Calculated properties

When TiZrHfPb<sub>3</sub>O<sub>9</sub> (P3m1) (+2% (0001) biaxial strain) is calculated with PBE0, the theoretical band gap is 4.71 eV.
We ran vdW-DF on ZrTi3O8 (Cmmm) (-2.4% biaxial strain in the (010) plane) (remark: doubtful) and found that its mean electron effective mass is 0.99 m_e.
When Mn8CoNiO10 (P1) is calculated with PBE+U, the theoretical gap between filled and empty bands at the mesh's k-points, which can be wider than the band gap (0 if under 0.1 eV) is 0.11 eV.
When ilmenite lithium niobate (-2.25% (0001) biaxial strain) is calculated with DFT (PBEsol), the volume is 10.6 Å³/atom. In experiments on unstrained LiNbO3 (R-3), the volume is 11.26 Å³/atom (diffraction).
We ran optB86b-vdW on ReMo<sub>3</sub>S<sub>8</sub> (Pmm2) (-1.5% (010) biaxial strain) and found that its density of states within about 0.4 eV of the Fermi level is 0.229 states/eV per atom.
We ran LDA (VWN) on VTiCN (P3m1) and found that its density of states within about 0.2 eV of the Fermi level is 0.960 states/eV per atom, its mean Fermi velocity is 2.008 10⁵ m/s and its largest spin moment on one atom is 0.000 μB.
We ran r2SCAN+rVV10 on In<sub>2</sub>NAs (Cm) and found that its theoretical band gap is 0.00 eV.
We ran EAM (force field) on Ni<sub>2</sub>Pd<sub>3</sub>PtFe<sub>2</sub> (Pmm2) (-0.8% (001) biaxial strain) and found that its volume is 13.0 Å³/atom.
When AlGaAg<sub>2</sub>O<sub>4</sub> (P-3m1) is calculated with MACE-MPA-0 (machine-learned potential), the bulk modulus is 148 GPa.
We ran PET-OMat-S (machine-learned potential) on WHfO<sub>5</sub> (Pmn2<sub>1</sub>) (+0.5% (010) biaxial strain) and found that its volume is 14.7 Å³/atom.
We ran DFT (r2SCAN) on MgO (magnesium oxide) (Pm-3n) and found that its volume is 14.4 Å³/atom. In the lab, MgO (Fm-3m) shows a volume of 9.31 Å³/atom (296 K, diffraction).
When CoFe<sub>7</sub> (P2/m) is calculated with DFT (PBEsol), the theoretical band gap is 0.00 eV.
We ran DFT (PBE) on K<sub>2</sub>BaS<sub>2</sub> (P-3m1) and found that its lowest optical phonon at the zone centre (negative if imaginary) is 73.31 cm⁻¹.
We ran PET-MAD-S 1.6 (machine-learned potential) on zinc-blende AlP (F-43m) and found that its volume is 20.5 Å³/atom.
When Al<sub>2</sub>GaAs<sub>3</sub> (P3m1) is calculated with HSE06@PBE, the theoretical smallest direct gap is 1.895 eV.
When Ge<sub>2</sub>Bi<sub>2</sub>Te<sub>5</sub> (R3m) is calculated with rev-vdW-DF2 (remark: doubtful: the gap is so narrow that the bands may be inverted), the hole mass (harmonic mean over directions) is 0.335 m_e.
When ordered Hf<sub>0.5</sub>Ti<sub>0.5</sub>N (P-6m2) is calculated with DFT (r2SCAN), the density of states within about 0.2 eV of the Fermi level is 0.276 states/eV per atom.
We ran PET-OMAD-S (machine-learned potential) on ordered Sn<sub>0.1</sub>Ge<sub>0.1</sub>Si<sub>0.8</sub> (R3m) and found that its elastic constant C44 is 34.98 GPa, its Poisson's ratio (Hill average) is 0.275, its Vickers hardness (empirical estimate) is 6.223 GPa, its longitudinal speed of sound in a polycrystal is 6.433 km/s, its transverse speed of sound in a polycrystal is 3.582 km/s and its elastic Debye temperature is 427.0 K.
When In<sub>2</sub>NP (P3m1) is calculated with DFT (r2SCAN), the density of states within about 0.2 eV of the Fermi level is 0.100 states/eV per atom.
When Sn<sub>2</sub>Ge<sub>5</sub>Si<sub>5</sub> (P1) is calculated with DFT (PBEsol) (remark: doubtful: it relaxed to a cell whose proportions differ from the given one's by over 8%), the volume is 23.3 Å³/atom.
We ran DFT (LDA) on SnGe2SiO8 (Cmm2) and found that its formation energy is -2.22 eV/atom.
When SnLi<sub>2</sub>Mg (Fm-3m) is calculated with DFT (PBE) (remark: without LO-TO splitting), the highest zone-center phonon frequency is 330 cm-1.
When CuK<sub>2</sub>As (Cmcm) (at p = 3 GPa) is calculated with DFT (PBE), the mean electron effective mass is 0.37 m_e.
We ran MACE-MPA-0 (machine-learned potential) on MoTaO<sub>4</sub> (P2<sub>1</sub>/c) (remark: doubtful: it relaxed to a cell whose proportions differ from the given one's by over 8%) and found that its volume is 12.5 Å³/atom.
When TiSi3O8 (Cmmm) (-2.4% biaxial strain in the (100) plane, other dimensions held) is calculated with DFT (LDA), the hole mass (harmonic mean over directions) is 1.493 m_e.
We ran DFT (PBE) on MoNb (Cmmm) and found that its lowest optical phonon at the zone centre (negative if imaginary) is 190.1 cm⁻¹.
When spinel cobalt orthogermanate is calculated with SevenNet-l3i5 (machine-learned potential), the volume is 10.6 Å³/atom.
When CaF2 (Fm-3m) (+1% uniaxial strain along [001]) is calculated with MACE-MPA-0 (machine-learned potential), the lowest optical phonon at the zone centre (negative if imaginary) is 206.0 cm⁻¹.
We ran PBE+D3(BJ) on SnSSe (P3m1) (in the unit cell of GeSSe) and found that its shear modulus (Hill average) is 33.16 GPa, its Young's modulus (Hill average) is 86.39 GPa, its elastic constant C12 is 63.40 GPa, its elastic constant C13 is 34.90 GPa and its elastic constant C33 is 83.42 GPa.
When Al<sub>2</sub>Ga<sub>4</sub>N<sub>3</sub>As<sub>3</sub> (P3m1) (-3% (0001) biaxial strain, out-of-plane dimension fixed) is calculated with DFT (r2SCAN), the mean distance to the nearest neighbour is 2.073 Å, the shortest distance from Ga to its first shell of neighbours is 1.934 Å and the longest distance from Ga to its first shell of neighbours is 2.366 Å.
When PbHg<sub>3</sub>Te<sub>4</sub> (Cm) is calculated with MACE-MPA-0 (machine-learned potential) (remark: without LO-TO splitting), the highest zone-center phonon frequency is 132 cm-1.
We ran DFT (r2SCAN) on SnTiSr<sub>2</sub>O<sub>6</sub> (P4/mmm) (at p = 8 GPa) and found that its change in volume is -4.047 %.